Simulation summary

PBE+U predicts that monoclinic BiFeO₆Sc₂ (Cm) (remark: doubtful) has an electron effective mass of 4.40 m₀. As measured, AlP (F-43m) has a formation enthalpy of -166.5 kJ/mol, or -0.8628 eV/atom (single crystal, 298 K). DFT (PBEsol) predicts that wurtzite AlP (P63mc) has a ΔHf of -0.58 eV atom⁻¹. DFT (PBEsol) gives PbCd2Te3 (P3m1) (on the lattice of HgCd2Te3) (remark: without LO-TO splitting) a highest optical phonon frequency at Γ of 174 cm⁻¹. DFT-LDA predicts that CdI2-type RhTe₂ (remark: doubtful: it includes the strain energy of another functional's geometry) has a ΔHf of -0.33 eV atom⁻¹. r2SCAN+rVV10 gives tetragonal O₆ReW (P4/mmm) an average DOS within approximately ±0.2 eV of the Fermi level of 0.168 states/eV per atom. DFT (r2SCAN) gives monoclinic AsMgO₆V (Cm) an a of 9.540 Å, a lattice parameter b of 3.597 Å, a c of 6.578 Å, a ρ_calc of 3.723 g/cc, a mean nearest-neighbor separation of 1.733 Å and an angle β between the conventional lattice vectors a and c of 103.4 °. SevenNet-l3i5+D3(BJ) (machine-learned potential) predicts that tetragonal O₂SnZn (P4/nmm) has a ΔHf of -1.20 eV atom⁻¹. In experiments on unstrained Co2MnSi (Heusler L2_1, Fm-3m), the saturation moment per atom is 1.25 μB (low temperature magnetometry). DFT (PBE) gives Heusler Co₂MnSi (Fm3̄m) (lattice parameters set to Co₂MnGa values) a magnetic moment of 1.25 μB per atom. DFT (PBEsol) predicts that cubic Laves phase Cr₂Nb ((111) biaxial strain, ε∥ = +2%, ε⊥ = 0) has an average DOS within approximately ±0.2 eV of the Fermi level of 1.100 states/eV per atom, an E_strain of 18.03 meV atom⁻¹ and a mean in-plane normal stress in the tension-positive convention of 10.13 GPa. rVV10 gives MgS₄Sc₂ thiospinel a hole eff. mass (directional harmonic avg.) of 0.557 m₀. DFT-LDA gives cubic CsPbCl3 (Pm-3m) a ΔHf of -1.66 eV atom⁻¹. Stillinger-Weber (force field) gives trigonal HgS₃SeZn₃ (P3m1) a lowest zone-center optical phonon frequency (negative if imaginary) of 47.37 cm⁻¹. DFT (PBEsol) gives trigonal Al₂Cu (P3̄m1) (lattice parameters set to NiAl₂ values) a lowest zone-center optical phonon frequency (negative if imaginary) of 170.6 cm⁻¹. WC predicts that Ga3AlP4 (Amm2) (-1.5% biaxial strain in the (001) plane) has a computed band gap of 1.32 eV. MS2 gives orthorhombic Se₄SnZr (Imma) (remark: doubtful: the gap is so narrow that the bands may be crossed or inverted) a computed smallest direct gap of 0.081 eV. PBE+D3(BJ) predicts that trigonal O₃SeTa₂ (P3m1) has a ΔHf of -1.83 eV atom⁻¹. SCC-DFTB (tight binding) predicts that hcp Ag (P6₃/mmc) ((0001) biaxial strain, ε = -2%) has an average DOS within approximately ±0.2 eV of the Fermi level of 0.342 states/eV per atom, an average electron speed at the Fermi level of 11.59 10⁵ m/s, an E_strain of 6.105 meV atom⁻¹ and a mean in-plane normal stress in the tension-positive convention of -2.277 GPa. When InSb (zincblende, F-43m) is measured, the bulk modulus is 47 GPa. DFT (PBE) gives wurtzite InSb (P6₃mc) an incompressibility of 38 GPa. rSCAN predicts that spinel LiO₄V₂ has a magnetic moment of 0.43 μB per atom. PET-OMat-S (machine-learned potential) gives LiZnPO4 (I-4) an elastic constant C44 of 40.50 GPa, a ν_VRH of 0.305, a polycrystalline longitudinal sound velocity of 5.563 km/s, an isotropic aggregate VS of 2.948 km/s and an elastic Debye temperature θD of 424.9 K. DFT (PBEsol) predicts that orthorhombic Ge₂MoNbSi₂ (F222) has an average DOS within approximately ±0.2 eV of the Fermi level of 0.457 states/eV per atom. vdW-DF-cx predicts that BaCaNb2O6 (Fm-3m) (on the lattice of BaSrNb2O6) has an average DOS within approximately ±0.2 eV of the Fermi level of 0.256 states/eV per atom, a shear modulus (VRH average) of 87.68 GPa, a Hill-averaged Young's modulus of 225.7 GPa, an elastic constant C11 of 350.4 GPa, an elastic constant C12 of 89.93 GPa and an elastic constant C44 of 66.94 GPa. Experimentally, AlCu (C2/m) has a volume of 14.03 Å³/atom (diffraction). EAM (force field) predicts that eta2-AlCu has an average volume per atom of 13.4 A^3/atom. DFT (PBEsol) predicts that orthorhombic Bi₄Nb₃Ta (Pmm2) has an average volume per atom of 22.5 A^3/atom. PET-MAD-S 1.6 (machine-learned potential) predicts that orthorhombic F₃N₃Pb₂Zr₂ (Pmmm) has a ΔHf of -1.74 eV atom⁻¹. DFT (PBE) gives BaS2 (I4/mmm) a hole eff. mass (directional harmonic avg.) of 1.017 m₀. DFT (r2SCAN) gives a sheet of MoS2 (+1% uniaxial strain along a shortest lattice vector) an ionization potential of 6.08 eV. SevenNet-0 (machine-learned potential) predicts that Sc4IrCuAl2 (R-3m) (+0.5% biaxial strain in the (0001) plane) has an average volume per atom of 18.5 A^3/atom. rev-vdW-DF2 gives Ge2InSbTe5 (P3m1) (+3% uniaxial strain along [1-100], other dimensions held) an E_strain of 5.212 meV atom⁻¹ and a uniaxial stress σ (positive in tension) of 1.821 GPa. PET-MAD-S 1.6 (machine-learned potential) gives tetragonal SiTh₂ (I4/mcm) an average volume per atom of 26.4 A^3/atom. DFT (r2SCAN) predicts that rutile MoO2 (P42/mnm) (started as rutile) has a magnetic moment of 0.67 μB per atom. PET-OMat-S (machine-learned potential) predicts that MoCrC2 (P63/mmc) (remark: without LO-TO splitting) has a highest optical phonon frequency at Γ of 747 cm⁻¹.